Compound & Symmetry & System & Theory & Remark & Result & lab value \\
\hline
Pt4AlSn3Te4 & P1 & - & r2SCAN+rVV10 & - & energy of formation -0.55 eV/atom & - \\
Ra$_{7}$Ti$_{8}$O$_{24}$ & Pm-3m & - & r2SCAN+rVV10 & - & density 7.50 g/cm³; energy above competing phases 105 meV/atom; cohesive energy 6.25 eV/atom; states at Fermi level 0.44 per eV per atom & - \\
InCr6Te8 & P-3m1 & - & r²SCAN & - & net moment 1.51 μB/atom & - \\
ordered In$_{0.5}$Al$_{0.5}$N & I-42d & - & r2SCAN+rVV10 & - & shear modulus 88 GPa; Young's modulus 227 GPa & - \\
Na2Zn7Sn2As8 & P42/nmc & - & HSE & - & theoretical band gap 0.47 eV & - \\
Li7Sr8Mg3Ga8Al14N31 & P1 & neutral Ga vacancy & r²SCAN & - & change of the net moment by a vacancy 1 μB & - \\
LiMg$_{5}$Nb$_{5}$O$_{17}$(SO$_{4}$) & Cc & compare: mixture & BEEF-vdW against the same mixture relaxed again & - & energy in BEEF-vdW above the mixture of its competing phases 53 meV per atom & - \\
AuGaAl & F-43m & - & r²SCAN & - & bulk modulus 110 GPa & - \\
ZrGa & Cmcm & (111) face & r²SCAN & - & work function 4.29 eV & - \\
CsCl-type rubidium bromide & - & - & HSE & - & theoretical least direct gap 5.57 eV & RbBr (rocksalt, Fm-3m): band gap 7.4 eV \\
NaBa$_{2}$YTi$_{4}$O$_{12}$ & P2/c & - & HSE & - & net moment 0.00 μB/atom & - \\
m-lanthanum orthoniobate & - & - & r²SCAN & - & theoretical least direct gap 4.40 eV & optical gap 4.35 eV (from a fit that allows for excitons, at an unstated temperature, by diffuse reflectance, on a powder) \\
Mg$_{4}$Mn$_{4}$Fe$_{3}$H$_{22}$ & P-43m & - & r²SCAN & - & largest atomic moment 3.96 μB; magnetisation 0.00 T; lead of parallel spins over the best other order -87.5 meV per magnetic atom & - \\
CaSnSe$_{2}$ & Imma & - & the study of doping limits (r2SCAN+rVV10, against HSE06's band edges) & - & p-type doping limit above the valence-band top -0.95 eV; n-type doping limit below the conduction-band bottom 0.56 eV & - \\
Sm$_{3}$Re$_{2}$O$_{9}$ & P-1 & - & r²SCAN & - & density 8.84 g/cm³; energy above competing phases 4 meV/atom & - \\
GaTiO$_{3}$ & P1 & - & r2SCAN+U & - & density 5.36 g/cm³ & - \\
Cs3Ba5Pt4Zn3C12P & P3m1 & no spin & r2SCAN+rVV10 & - & energy of formation -0.40 eV/atom & - \\
CsNaO & R-3m & scheme: MBD-FI, parts: layers & HSE06+TS (on r2SCAN+rVV10's structures) & unreliable with an alkali metal & exfoliation energy in HSE06+TS 238.1 meV/Å² & - \\
NiHf$_{2}$S$_{4}$ & C2/m & point defect H$_{\mathrm{i}}$ & r2SCAN, against HSE06's band edges & - & defect's donor level, below the conduction-band bottom 0.15 eV; defect's acceptor level, above the valence-band top 0.77 eV; defect's deepest level, from the nearer band edge 0.15 eV; formation energy of interstitial H⁺ at the valence-band top 1.20 eV & - \\
CaPd$_{9}$Hg$_{2}$ & I4/mmm & (001) face & r²SCAN & - & surface energy 1.31 J/m2 & - \\
CaY3ZnGaSe8 & Pmn21 & (120) surface & r2SCAN+rVV10 & - & surface energy 0.68 J/m2 & - \\
Mg$_{3}$In$_{2}$AlP$_{3}$Se$_{2}$S & Pmn2$_{1}$ & carriers: holes & HSE06 with spin-orbit coupling where it matters, averaged at 300 K, over all directions & - & mean hole mass in HSE06 0.49 mₑ & - \\
Ti$_{2}$TaB$_{4}$ & Imm2 & - & r²SCAN & - & energy of formation -1.00 eV/atom & - \\
ZrGaGe2 & Cmcm & - & r²SCAN & - & energy of formation -0.44 eV/atom & - \\
RbNaSr$_{2}$Ir$_{6}$Si$_{6}$ & P4mm & - & r2SCAN+rVV10 & - & mean surface energy of the equilibrium shape 0.48 J/m²; share of the equilibrium shape on its main form of face 79 %; flatness of the equilibrium shape 7.2; elongation of the equilibrium shape 1; sphericity of the equilibrium shape 0.52; formation energy of a 5 nm particle -0.621 eV per atom & - \\
NaSr$_{5}$GeSe$_{5}$ & Amm2 & - & r²SCAN & - & volume 30.3 Å³/atom & - \\
Sr$_{3}$Ta$_{2}$O$_{7}$ & Cmcm & - & r²SCAN & - & shear modulus 73 GPa; Young's modulus 190 GPa & - \\
Sr$_{3}$MoO$_{6}$ & P1 & - & r²SCAN & - & shear modulus 44 GPa; Young's modulus 115 GPa & - \\
Cd$_{3}$I$_{5}$ & P3m1 & - & a fit to the RPA's screening (on r2SCAN's bands) & - & inverse range of the screening 1.17 Å⁻¹ & - \\
Ta$_{17}$Se$_{4}$S$_{3}$ & Pm & - & r²SCAN & - & net moment 0.00 μB/atom & - \\
FeNiPt & Cmmm & - & r²SCAN & - & bulk modulus 217 GPa & - \\
Zr9O2N4 & P-3c1 & (10-11) surface & r²SCAN & - & surface energy 2.10 J/m2 & - \\